[r²SCANh] AlTaO4 [Cmc21]: theoretical band gap = 4.67 eV
[PBE+rVV10L] B1 InN, at 12 GPa: volume = 12.1 Å³ per atom; vs experimental value: InN (P63mc) at ambient pressure: volume = 15.39 Å³/atom (diffraction)
[r²SCAN] LaCu4Al8 [I4/mmm, #139]: formation energy = -0.34 eV per atom
[PBEsol] RbAg4In6 [P-6m2], at 4 GPa: volume = 21.9 Å³ per atom
[PBE] L12 Pd3Fe [Pm-3m, #221]: magnetic moment = 1.07 μB per atom; vs experimental value: saturation moment per atom = 1 μB (Cu3Au type, approximate value)
[RPBE] V [Im-3m]: volume = 13.9 Å³ per atom; vs experimental value: volume = 13.86 Å³/atom (diffraction)
[PBE] WVS2Te2 [P3m1, #156], +4.5% (0001) biaxial strain, out-of-plane dimension fixed: density of states at the Fermi level = 0.406 states/eV per atom, spin polarisation near the Fermi level = -69.47 %, largest spin moment on one atom = 0.954 μB
[PET-OMAD-S (machine-learned potential)] NbN [Fm-3m], at 9 GPa: volume = 10.2 Å³ per atom; vs experimental value: NbN (Fm-3m) at ambient pressure: volume = 10.47 Å³/atom (diffraction)